Calculated properties

DFT-PBE run on PTO in Pm3̄m, No. 221, keeping the PbHfO₃ lattice finished: frequency of the lowest Γ-point optical mode (negative values denote imaginary frequencies) = -349.8 cm^-1, mean clamped-ion dielectric constant = 9.012, directionally averaged long-wavelength refractive index = 3.002, refractive index difference n_e − n_o = 0.000 [experimental value: unstrained PbTiO3 (P4mm): electronic permittivity 7 (300 K), refractive index 2.668 (ceramic, at 633 nm, 300 K, ellipsometry)]